Task: estimate the DFT-PBEsol result for Ga2Ge2Te5 (space group P-3m1).
Answer: volume 26.0 Å³/atom

Task: estimate the PET-OMat-S (machine-learned potential) result for CeRu2Si2 (space group I4/mmm) (under uniaxial strain of -3% in the [100] direction).
Answer: volume 17.0 Å³/atom
Experiment gives unstrained CeRu2Si2 (I4/mmm) a volume of 17.15 Å³/atom (diffraction).

Q: What does DFT-r2SCAN give for Al3BGa5N12Sc3 (space group P31m) (biaxially strained by -2% in the (10-10) plane)?
A: The volume is 11.1 Å³/atom.

Q: What does DFT-PBEsol give for palladium monosilicide (PdSi) (space group F-43m) (12 GPa)?
A: The volume is 17.8 Å³/atom.
In the lab, PdSi (Pnma) at ambient pressure shows a volume of 14.51 Å³/atom (diffraction).

Task: estimate the PET-OMat-S (machine-learned potential) result for PbSSeSn (space group P4/mmm) (under uniaxial strain of +1% in the [110] direction).
Answer: volume 27.8 Å³/atom

Q: What does DFT-PBE give for Ni4In3Al3 (space group P2/m) (+2.4% uniaxial strain along [100])?
A: The volume is 16.3 Å³/atom.

Q: What does DFT-PBE give for B2HoMnTm (space group Pnma)?
A: The volume is 16.9 Å³/atom.

Task: estimate the r²SCAN+rVV10 result for silver telluride (Ag2Te) (space group I4/mmm).
Answer: volume 24.5 Å³/atom
Measurements on Ag2Te (P21/c) find a volume of 22.61 Å³/atom (diffraction).

Q: What does PBE+D3(BJ) give for InGaSe2 (space group R3m) (-0.8% biaxial strain in the (0001) plane)?
A: The volume is 26.4 Å³/atom.

Task: estimate the DFT-PBE result for GeO6Si2 (space group C2) (biaxially strained by -0.75% in the (001) plane).
Answer: volume 13.5 Å³/atom

Q: What does DFT-PBE give for ordered FeGe0.25Si0.75 (space group R3) (biaxially strained by +1% in the (0001) plane)?
A: The volume is 11.7 Å³/atom.

Task: estimate the DFT (LDA) result for cubic iron(III) fluoride (space group Pm-3m) (biaxially strained by +0.8% in the (001) plane).
Answer: volume 13.9 Å³/atom
In experiments on unstrained FeF3 (R-3c), the volume is 12.98 Å³/atom (diffraction).

Q: What does SevenNet-0 (machine-learned potential) give for SnO2 (space group P6322)?
A: The volume is 24.6 Å³/atom.
As measured, SnO2 (P42/mnm) has a volume of 11.91 Å³/atom (diffraction).

Q: What does DFT-PBE give for CuGe3Te4 (space group Cmmm)?
A: The volume is 25.2 Å³/atom.

Q: What does PET-OMat-S (machine-learned potential) give for C3MoTa2 (space group C2/m) (under uniaxial strain of -0.75% in the [001] direction)?
A: The volume is 10.9 Å³/atom.

Q: What does PET-OMAD-S (machine-learned potential) give for ordered Al1.5Ga0.5O3 (space group Cm) (biaxially strained by +1.5% in the (010) plane)?
A: The volume is 10.0 Å³/atom.